First-principles data

A15 V3Ga [Pm-3n] by DFT (LDA) → density of states within about 0.2 eV of the Fermi level 1.867 states/eV per atom
Y₂NiAg [Amm2], +6.75% shear, axes [001] and [100] by r2SCAN-L → density of states within about 0.2 eV of the Fermi level 0.690 states/eV per atom, mean Fermi velocity 3.807 10⁵ m/s, energy relative to the unstrained cell 8.183 meV/atom, shear stress 1.756 GPa
IrAl₅ [Pmmm], +1.6% (010) biaxial strain by rev-vdW-DF2 → density of states within about 0.2 eV of the Fermi level 0.360 states/eV per atom
PdPtF6 [R-3], +0.5% uniaxial strain along [0001] by DFT-PBEsol → volume 13.4 Å³ per atom; vs expt.: unstrained PdPtF6 (R-3): volume 13.11 Å³/atom (diffraction)
tetradymite (Bi2Te2S) [R-3m], +2.4% shear strain between [11-20] and [0001] by rVV10 (remark: without LO-TO splitting) → highest zone-center phonon 184 cm⁻¹
hexagonal antiperovskite Ba₃NSb by r2SCAN+SOC → volume 33.3 Å³ per atom
Ag₂In [Immm] by hybrid DFT (HSE06) (remark: doubtful) → mean Fermi velocity 12.34 10⁵ m/s
CuNb₂S₆ [P-1] by DFT (r2SCAN) → formation energy -0.71 eV per atom